Simulation summary

I4/mmm MoSi2(110) on P63/mmc InSe(0001); r2SCAN+rVV10; shortest distance across the interface 2.61 Å; interfacial dipole -0.225 eV
hexagonal close-packed Y; r²SCAN; volume 33.7 A^3/atom; vs observed: volume 33.79 Å³/atom (diffraction)